r²SCAN+U gives Ca2FeGaO6 (space group P21/c) a volume per atom of 10.6 Å^3/atom.
vdW-DF-cx predicts that BrSeTa (space group C2/m) has a volume per atom of 23.0 Å^3/atom.
r²SCAN+rVV10 gives Nd3Cu3Sb4 (space group I-43d) a volume per atom of 22.8 Å^3/atom.
r2SCAN predicts that CN₂Zr₃ (space group P3̄m1) has a volume per atom of 12.4 Å^3/atom.
r2SCAN predicts that NaHf2B5 (space group R-3m) has a volume per atom of 11.4 Å^3/atom.
HSE06 predicts that CaGeN₂ (space group P3m1) has a volume per atom of 13.2 Å^3/atom.
HSE06+D3 predicts that O₄PbTh (space group P2₁/c) has a volume per atom of 13.9 Å^3/atom.
r²SCAN+rVV10 predicts that Mg₂Rh (space group I4/mmm) has a volume per atom of 16.7 Å^3/atom.
r2SCAN predicts that WMn4Ni8Hg8 (space group P4/m) has a volume per atom of 17.1 Å^3/atom.
r2SCAN predicts that AlNO₅SiY₂ (space group C2) has a volume per atom of 12.9 Å^3/atom.
r2SCAN gives Ca₃O₆Pt (space group R3̄) a volume per atom of 13.9 Å^3/atom.
r²SCAN+rVV10 predicts that NaAlSe2 (space group C2/c) has a volume per atom of 24.4 Å^3/atom. When it is measured, the volume is 24.88 Å³/atom (diffraction).
r2SCAN predicts that Rb3La2AuS4 (space group P2/m) has a volume per atom of 32.5 Å^3/atom.
r2SCAN predicts that Al₂₀Li₂Mg (space group I4/mmm) has a volume per atom of 16.3 Å^3/atom.
r2SCAN gives LiMo₈Ni₇O₃₂ (space group C2) a volume per atom of 10.4 Å^3/atom.
r²SCAN+rVV10 gives SbTiY (space group P4/nmm) a volume per atom of 23.2 Å^3/atom.
r²SCAN+rVV10 gives Ga₃₁MoSb₁₆Sn₈Te₈ (space group Cm) a volume per atom of 29.0 Å^3/atom.
r2SCAN gives ordered Sr₀.₅Ca₀.₅SnSeS (space group I4/mmm) a volume per atom of 26.5 Å^3/atom.
r2SCAN gives FrP₂Ru₂ (space group I4/mmm) a volume per atom of 23.6 Å^3/atom.
r2SCAN gives BiMgO₅P (space group P2₁/c) a volume per atom of 12.6 Å^3/atom.
r²SCAN+rVV10 predicts that Cs₃InS₃ (space group C2/m) has a volume per atom of 36.7 Å^3/atom.
r²SCANh gives AgBi₁₆InLu₁₄O₄₈ (space group P1) a volume per atom of 15.3 Å^3/atom.
r²SCAN+rVV10 predicts that Ba₂IMnO₃ (space group P4/nmm) has a volume per atom of 20.2 Å^3/atom.
r2SCAN predicts that AgGe₂Li₃O₈Zn₂ (space group P222) has a volume per atom of 11.6 Å^3/atom.